First-principles data

At the r2SCAN meta-GGA level, Zr₂Ga [No. 140] shows a V/N of 20 Å³ per atom. Experimentally, it has a volume of 20.39 Å³/atom (diffraction).
According to r2SCAN meta-GGA, Ta4Fe3 [P6/mmm] has a V/N of 15 Å³ per atom.
According to r2SCAN meta-GGA, Zr₆Ta₂C₇ [No. 225] has a V/N of 13 Å³ per atom.
At the r2SCAN meta-GGA level, AcCu₃Tc₄O₁₂ [No. 204] shows a ΔH_f of -1.7 eV/atom.
At the r2SCAN meta-GGA level, SrPaCu10 [R3m] shows a V/N of 15 Å³ per atom.
According to r²SCAN+rVV10, TlBe₂F₅ [No. 146] has a ΔH_f of -3.1 eV/atom.
At the HSE06 hybrid DFT level, TlHoF₄ [No. 63] (remark: 4f levels left out) shows a theoretical minimum direct band gap of 5.75 eV.
According to r²SCAN+U, Co₂CrTaO₆ [No. 146] has a largest site-resolved magnetic moment of 2.58 μB, a saturation magnetisation μ_0M_s of 0.33 T and an E(lowest non-FM order) − E(FM) of -46 meV per magnetic atom.
According to the Hubbard-I limit (on PBEsol, with multiplets scaled to measurement), EuReB4 [Cmmm] has a Hubbard-I f-ion valence of 3 and an energy cost of promoting an electron from the occupied bands into the f states within Hubbard-I of 0.7 eV.
According to r²SCAN+rVV10, MgPdIn [No. 127] has a ΔH_f of -0.5 eV/atom.
At the r²SCAN+rVV10 level, H₃₀Si₁₄C₆O₂₅ [No. 174] shows a theoretical VBM–CBM gap of 6.8 eV.
At the GGA-PBE level, LuAlO₃ [No. 167] shows a ΔH_f of -3.2 eV/atom.
According to GGA-PBE, MgMn₃Fe₃SiP₃ [No. 187] has a net magnetization of 0.8 μB/atom.
At the HSE06 with spin-orbit coupling level, CsK₂Bi [No. 225] shows a theoretical VBM–CBM gap of 0.6 eV.
At the r²SCAN+rVV10 level, SrPdTl₂ [No. 63] shows a V/N of 25 Å³ per atom. In the lab, it shows a volume of 25.20 Å³/atom (273 K, diffraction).
According to GGA-PBE, Sc₆Co₂Sn [No. 71] has a shear modulus of 38 GPa and a Young's modulus (Y) of 98 GPa.
According to r²SCAN+U, LiNiFeCl₆ [No. 34] has a ΔH_f of -1.2 eV/atom.
According to HSE06+D3, LiAuI₄ [No. 14] has a theoretical VBM–CBM gap of 1.1 eV.
At the r2SCAN meta-GGA level, Hg₃Te₂Br₂ [No. 199] shows a net magnetization of 0.0 μB/atom.
According to HSE06 hybrid DFT, Rb₂LiAlF₆ [No. 225] has a theoretical minimum direct band gap of 10.14 eV.
At the r2SCAN meta-GGA level, Li2NbVO4 [P63/mmc] shows a crystallographic density D_x of 5.02 g/cc and a cohesive energy of the solid of 5.78 eV/atom.
According to r²SCAN+rVV10, CsRb2Au3Te3 [R-3c] has a V/N of 37 Å³ per atom.
At the r²SCAN+U+rVV10 level, FeO(OH) [No. 160] shows a theoretical VBM–CBM gap of 2.6 eV.
At the r2SCAN meta-GGA level, YOsO₄ [No. 13] shows a crystallographic density D_x of 7.70 g/cc, a formation energy with respect to competing phases of -2 meV/atom and a cohesive energy of the solid of 6.21 eV/atom.
According to r²SCAN+rVV10, TlScHfS₄ [No. 36] has a net magnetization of 0.0 μB/atom.
At the r2SCAN meta-GGA level, Cs₃Pd₃Tl₄ [No. 156] shows a V/N of 48 Å³ per atom.
At the GGA-PBE level, LiMgMn₃O₁₂ [No. 146] (spin-paired calculation) shows a crystallographic density D_x of 2.18 g/cc and a cohesive energy of the solid of 4.56 eV/atom.
According to r²SCAN+rVV10, RuOF₃ [No. 136] has a largest site-resolved magnetic moment of 1.19 μB, a saturation magnetisation μ_0M_s of 0.00 T and an E(lowest non-FM order) − E(FM) of -243 meV per magnetic atom.
According to r²SCAN+U+rVV10, alpha-CrO(OH) [No. 160] has a ΔH_f of -1.9 eV/atom. In the lab, Cr2O3(H2O) (phase not stated) shows a formation enthalpy of -358 kcal/mol (298 K).
At the r2SCAN meta-GGA level, EuGa₂ [No. 191] shows a crystallographic density D_x of 6.79 g/cc, a formation energy with respect to competing phases of -34 meV/atom, a cohesive energy of the solid of 3.26 eV/atom and a Fermi-level density of states of 0.95 per eV per atom.
At the HSE06 hybrid DFT level, TbBi₂O₄Br [No. 123] (remark: 4f levels left out) shows a theoretical VBM–CBM gap of 2.2 eV.
According to r²SCAN+D4, Bi2AlI5 [P21/m] has a crystallographic density D_x of 5.15 g/cc and a formation energy with respect to competing phases of 37 meV/atom.